{"formula": "LaPdPtGe2", "sg": "I-4m2", "xc": "PBEsol+DMFT", "long-time d-shell moment in the paramagnet (maximum over sites) [μB]": 0.019, "largest instantaneous d-shell moment m_inst [μB]": 0.741, "QP mass enhancement": 1.007}
{"formula": "SrMg2Ta2O8", "sg": "R3m", "xc": "HSE06", "E_form [eV/atom]": -2.72}
{"formula": "Cr₄TiSe₈", "sg": "P3̄m1", "xc": "LDA", "remark": "doubtful: it includes the strain energy of another functional's geometry", "E_form [eV/atom]": -0.54}
{"formula": "PdFe8Pt3", "sg": "P2/m", "xc": "r²SCAN", "V/N [A^3/atom]": 13.4}
{"formula": "AuRhGeS₄", "sg": "Imma", "case": "-2.25% biaxial strain parallel to (100)", "xc": "r²SCAN", "V/N [A^3/atom]": 18.1}
{"formula": "Li3N", "sg": "Cmcm", "xc": "HSE06+BSE", "median optical transition energy [eV]": 4.737}
{"formula": "SbSe2", "sg": "P63/mmc", "xc": "r2SCAN+rVV10", "remark": "doubtful: it includes the strain energy of another functional's geometry", "relative total energy (C2/m phase taken as zero) [meV/atom]": 259.8}
{"formula": "PoAsBr", "sg": "P3m1", "xc": "PET-MAD-S 1.6+D3(BJ) (machine-learned potential)", "elastic stiffness c44 [GPa]": 21.23, "Voigt-Reuss-Hill Poisson ratio ν_VRH": 0.281}
{"formula": "zircon-type LuVO₄", "sg": "I4₁/amd", "xc": "PET-MAD-S 1.6+D3(BJ) (machine-learned potential)", "bulk elastic modulus [GPa]": 141, "expt.": "bulk modulus 147 GPa (powder, high-pressure X-ray diffraction in methanol-ethanol)"}
{"formula": "GaAl₅SbAs₅", "sg": "Pmm2", "case": "shear strain of +1.5% between the [100] and [010] directions", "xc": "r²SCAN", "remark": "doubtful", "me* [m_e]": 0.30}
{"formula": "Cs₂PdO₂", "sg": "Immm", "xc": "r²SCAN", "G_Hill [GPa]": 24.27, "Young's modulus E in the Hill approximation [GPa]": 63.80, "Voigt-Reuss-Hill Poisson ratio ν_VRH": 0.315, "speed of sound (longitudinal, polycrystalline) [km s⁻¹]": 3.697, "aggregate shear-wave velocity VS [km s⁻¹]": 1.923}
{"formula": "ordered AlP₀.₆₂₅As₀.₃₇₅", "sg": "Amm2", "case": "Amm2-ordered, unlike-pair fraction 54%", "xc": "MACE-MPA-0 (machine-learned potential)", "E_form [eV/atom]": -0.57}
{"formula": "Ti₂Pt₃Rh₃", "sg": "R3̄m", "xc": "rMS-RPBEl", "remark": "doubtful: it includes the strain energy of another functional's geometry", "E_form [eV/atom]": -0.86}
{"formula": "CoNi₂", "sg": "C2/m", "case": "-3% uniaxial strain parallel to [010]", "xc": "vdW-DF2", "N(E) within ~0.2 eV of EF [states/eV per atom]": 1.058, "spin polarisation near the Fermi level [%]": -70.79, "largest on-site spin moment [μB]": 1.587}
{"formula": "Cr2OSBr2", "sg": "Pmmn", "case": "at 1 GPa", "xc": "HSE06", "total magnetic moment per atom [Bohr magnetons per atom]": 1.00}
{"formula": "Cr2Ir", "sg": "Fd-3m", "case": "+1% biaxial strain in the (001) plane, other dimensions held", "xc": "HSE06", "N(E) within ~0.2 eV of EF [states/eV per atom]": 0.481, "strain energy Es [meV/atom]": 5.226, "mean in-plane normal stress in the tension-positive convention [GPa]": 6.858}
{"formula": "WAs", "sg": "Cmcm", "xc": "r²SCAN", "N(E) within ~0.4 eV of EF [states/eV per atom]": 0.512, "G_Hill [GPa]": 89.81, "Young's modulus E in the Hill approximation [GPa]": 235.8, "Voigt-Reuss-Hill Poisson ratio ν_VRH": 0.313, "speed of sound (longitudinal, polycrystalline) [km s⁻¹]": 4.934, "aggregate shear-wave velocity VS [km s⁻¹]": 2.575}
{"formula": "Sr₄Se₃", "sg": "R3̄m", "xc": "rev-vdW-DF2", "V/N [A^3/atom]": 34.1}
{"formula": "Pb₂SnTiO₆", "sg": "Fm3̄m", "case": "+2.25% biaxial strain parallel to (001)", "xc": "r²SCAN", "V/N [A^3/atom]": 13.3}
{"formula": "C₆H₁₆ClN", "sg": "P31c", "case": "pressure: 2 GPa", "xc": "rVV10", "V/N [A^3/atom]": 7.5, "expt.": "C6H16ClN (P31c) at ambient pressure: volume 8.60 Å³/atom (120 K, diffraction)"}
{"formula": "NaCuIn₂Se₄", "sg": "Ama2", "xc": "vdW-DF-C09", "V/N [A^3/atom]": 27.1}
{"formula": "L12 FePt₃", "case": "pressure: 10 GPa", "xc": "LDA", "remark": "not the ground state", "N(E) within ~0.2 eV of EF [states/eV per atom]": 1.334, "avg. Fermi velocity vF [10⁵ m/s]": 2.959, "spin polarisation near the Fermi level [%]": -41.70, "largest on-site spin moment [μB]": 3.024, "expt.": "FePt3 (Pm-3m) at ambient pressure: ordered moment 3.3 μB (for Fe)"}
{"formula": "Y₄GeSe₃", "sg": "P2/c", "xc": "SevenNet-0 (machine-learned potential)", "G_Hill [GPa]": 23.05, "Young's modulus E in the Hill approximation [GPa]": 62.66, "Voigt-Reuss-Hill Poisson ratio ν_VRH": 0.359, "speed of sound (longitudinal, polycrystalline) [km s⁻¹]": 4.325, "aggregate shear-wave velocity VS [km s⁻¹]": 2.027, "Debye temperature from elastic constants [K]": 233.5}
{"formula": "Nb₇W₅", "sg": "Cmmm", "xc": "PET-OMat-S (machine-learned potential)", "remark": "without LO-TO splitting", "highest optical phonon frequency at Γ [cm-1]": 238}